Q: What does HSE give for Ca2PdZn2 (C2/m)?
A: The V/N is 22.7 Å^3/atom.

Q: What does HSE06+D3(BJ) give for Lu2PbBr2 (R-3m)?
A: The V/N is 28.9 Å^3/atom.

Task: estimate the GGA-PBEsol result for AlSF (P4/nmm).
Answer: V/N 13.3 Å^3/atom

Q: What does HSE give for alpha-MoB?
A: The V/N is 10.1 Å^3/atom.
Experimentally, it has a volume of 10.23 Å³/atom (diffraction).

Q: What does r²SCAN give for FrKBr2 (R-3m)?
A: The V/N is 43.4 Å^3/atom.

Q: What does HSEsol give for GeSi9 (R3m)?
A: The V/N is 20.1 Å^3/atom.

Task: estimate the PET-MAD-S 1.6 (machine-learned potential) result for Ba3Sr5Ge16 (Pm).
Answer: V/N 28.4 Å^3/atom

Task: estimate the SevenNet-0+D3(BJ) (machine-learned potential) result for layered hexagonal MgMoN2 (biaxially strained by +2% in the (0001) plane).
Answer: V/N 9.9 Å^3/atom
In the lab, unstrained MgMoN2 (P63/mmc) shows a volume of 9.68 Å³/atom (298 K, diffraction).

Q: What does r²SCAN give for KZn4P3 (R-3m)?
A: The V/N is 19.9 Å^3/atom.
Experiment gives it a volume of 20.19 Å³/atom (200 K, diffraction).

Task: estimate the HSE result for Sc2Hf2O7 (C2/m).
Answer: V/N 14.5 Å^3/atom

Q: What does HSE give for Ni2CuZn4 (I4/mmm)?
A: The V/N is 13.6 Å^3/atom.

Q: What does optB88-vdW give for beta-GaS (P63/mmc) (+1% uniaxial strain along [11-20])?
A: The V/N is 22.3 Å^3/atom.
In experiments on unstrained GaS (P63/mmc), the volume is 21.57 Å³/atom (diffraction).

Task: estimate the MACE-MPA-0 (machine-learned potential) result for ZrTaZn4 (F-43m).
Answer: V/N 15.8 Å^3/atom

Q: What does BEEF-vdW give for AlBrI2 (Cm)?
A: The V/N is 43.9 Å^3/atom.

Task: estimate the r2SCAN+rVV10 result for AlB2As3 (Cm).
Answer: V/N 16.5 Å^3/atom

Q: What does r²SCAN give for orthorhombic ZnGeN2 (Pna21)?
A: The V/N is 11.3 Å^3/atom.
In the lab, it shows a volume of 11.40 Å³/atom (diffraction).